According to PBE, AuGaO2 in P63/mmc, #194 has a density of 9.882 g/cm³, a mean distance to the nearest neighbour of 2.047 Å, a lattice constant a of 3.053 Å, a lattice constant c of 12.44 Å and a mean distance from the Au site to its 2 nearest neighbours of 2.107 Å. At the revTPSS level, PbRuPAs in P3m1, #156 (remark: doubtful: it includes the strain energy of another functional's geometry) shows a formation energy of 0.19 eV/atom. In the lab, NbC (Fm-3m) shows a volume of 11.16 Å³/atom (diffraction). At the PBEsol level, rock-salt niobium(IV) carbide in Fm-3m, #225 shows a volume of 11.2 Å³/atom. According to PBE, NaLiTaNbO6 in R3, #146 has a formation energy of -2.62 eV/atom.